Experiment gives Mo (Im-3m) a volume of 15.57 Å³/atom (diffraction). With r2SCAN meta-GGA, we obtain for Mo (Pm-3n) a volume of 15.9 Å³ per atom.
With DFT-LDA, we obtain for tetragonal Ca2 Cs1 K1 P2 (P4mm) a volume of 30.8 Å³ per atom.
Calculations on MgScPt (Cmcm) with r²SCAN+SOC yield a volume of 18.6 Å³ per atom.
With PET-MAD-S 1.6 (machine-learned potential), we obtain for GaAl6N3As4 (R3m) a volume of 17.2 Å³ per atom.
With r2SCAN meta-GGA, we obtain for rhombohedral Al1 F6 Rh1 (R-3) (uniaxial strain ε = +3% along [1-100]) a volume of 11.3 Å³ per atom.
In the lab, YSi2 (P6/mmm) shows a volume of 17.71 Å³/atom (diffraction). Calculations on YSi2 (P6/mmm) with GGA-PBEsol yield a volume of 18.6 Å³ per atom.
Calculations on hexagonal Al3 Hf2 Mn1 Ti1 (P6mm) (uniaxial strain ε = -1% along [11-20]) with MACE-MPA-0 (machine-learned potential) yield a volume of 17.1 Å³ per atom.
Calculations on CaGe (Cmcm) with PBEsol+D3 yield a volume of 23.6 Å³ per atom.
With DFT-LDA, we obtain for half-Heusler NbRuSb (F-43m) a volume of 18.6 Å³ per atom.
With optB88-vdW, we obtain for orthorhombic Cu2 Mg1 S2 Se2 Si1 (Fmm2) a volume of 20.6 Å³ per atom.
With GGA-PBEsol, we obtain for tetragonal Ge4 La1 Ti2 (I4/mmm) a volume of 18.1 Å³ per atom.
With r2SCAN meta-GGA, we obtain for tetragonal Hf1 Mo1 Ta2 (P4/mmm) a volume of 18.3 Å³ per atom.
With r²SCAN+SOC, we obtain for hexagonal Al1 Pd2 Y1 (P63/mmc) (under 12 GPa) a volume of 17.1 Å³ per atom.
With MACE-MPA-0 (machine-learned potential), we obtain for hexagonal Nb1 Ru3 (P63/mmc) a volume of 15.0 Å³ per atom.
With r²SCAN+rVV10, we obtain for trigonal Mo1 N3 Nb1 Zr1 (P-3m1) a volume of 10.9 Å³ per atom.
Calculations on tetragonal B1 C1 Y1 Zn1 (P4/nmm) with GGA-PBEsol yield a volume of 12.9 Å³ per atom.